First-principles data

Q: What does DFT (PBE) give for SnSiS (P4/nmm) (remark: doubtful: it relaxed to a cell whose proportions differ from the given one's by over 8%)?
A: The V/N is 22.4 Å³/atom.

Task: estimate the rSCAN result for simple cubic bismuth.
Answer: V/N 34.8 Å³/atom
As measured, Bi (R-3m) has a volume of 34.99 Å³/atom (4 K, diffraction).

Q: What does PET-OMat-S (machine-learned potential) give for CrCo₂CuO₄ (C2/m) ((001) in-plane biaxial strain of -0.5%)?
A: The V/N is 10.5 Å³/atom.

Q: What does DFT (PBEsol) give for Ga₄InP₄Sb (R3m)?
A: The V/N is 22.8 Å³/atom.

Q: What does SevenNet-l3i5 (machine-learned potential) give for AgK₂SbBr₆ (Fm3̄m)?
A: The V/N is 35.6 Å³/atom.

Task: estimate the DFT (PBE) result for CrTiSr₂O₆ (P4/mmm).
Answer: V/N 11.8 Å³/atom

Q: What does DFT (PBE) give for Cr₇Ti₃Si₆ (P6̄2m)?
A: The V/N is 13.0 Å³/atom.

Q: What does r2SCAN meta-GGA give for PtSn₂ZrS₈ (C2/m)?
A: The V/N is 22.9 Å³/atom.

Task: estimate the WC result for half-Heusler FeTaSb (F4̄3m).
Answer: V/N 17.0 Å³/atom

Task: estimate the MACE-MPA-0 (machine-learned potential) result for MnP-type NiSi (Pnma) (-2.4% biaxial strain in the (001) plane).
Answer: V/N 11.8 Å³/atom
In experiments on unstrained NiSi (Pnma), the volume is 12.09 Å³/atom (diffraction).

Q: What does rVV10 give for trigonal tellurium (P3₂21) ((0001) in-plane biaxial strain of -2.25%)?
A: The V/N is 34.3 Å³/atom.
Measurements on unstrained Te (P3121) find a volume of 34.00 Å³/atom (diffraction).

Q: What does DFT (PBE) give for NiPdSi₄ (R3̄m)?
A: The V/N is 15.0 Å³/atom.

Task: estimate the r2SCAN meta-GGA result for Al₆GaNAs₆ (Cm).
Answer: V/N 20.5 Å³/atom

Task: estimate the PBE+U result for Ba3MnIrO6 (R-3c).
Answer: V/N 15.9 Å³/atom

Q: What does DFT (PBEsol) give for SnTe (P63/mmc) (started as wurtzite)?
A: The V/N is 39.0 Å³/atom.
When SnTe (Fm-3m) is measured, the volume is 31.11 Å³/atom (diffraction).

Q: What does r2SCAN meta-GGA give for β-quartz silicon dioxide?
A: The V/N is 13.6 Å³/atom.
As measured, it has a volume of 13.23 Å³/atom (diffraction).

Task: estimate the PBE+D3(BJ) result for Pt₃S₂Se₄ (C2/m) (ordered C2/m structure with 39% unlike-atom pairs).
Answer: V/N 18.9 Å³/atom

Q: What does DFT (PBEsol) give for HgZnSSe (P3m1)?
A: The V/N is 23.7 Å³/atom.

Q: What does DFT (PBE) give for ordered Hg₀.₅Zn₀.₅S (R3m)?
A: The V/N is 23.3 Å³/atom.

Task: estimate the SevenNet-0 (machine-learned potential) result for rock salt lithium bromide (under an applied pressure of 1.5 GPa).
Answer: V/N 19.8 Å³/atom
As measured, LiBr (Fm-3m) at ambient pressure has a volume of 20.81 Å³/atom (diffraction).

Q: What does GFN1-xTB (tight binding) give for SnGe (R3m)?
A: The V/N is 28.5 Å³/atom.

Q: What does PET-OMat-S (machine-learned potential) give for CsNaCl2 (Cmcm)?
A: The V/N is 32.4 Å³/atom.

Q: What does DFT (PBE) give for double perovskite IrLaBa₂O₆ (R3̄) ((0001) in-plane biaxial strain of -1.2%)?
A: The V/N is 16.0 Å³/atom.

Q: What does DFT (PBEsol) give for ordered Ge₀.₅Si₀.₅O₂ (Cmmm)?
A: The V/N is 8.6 Å³/atom.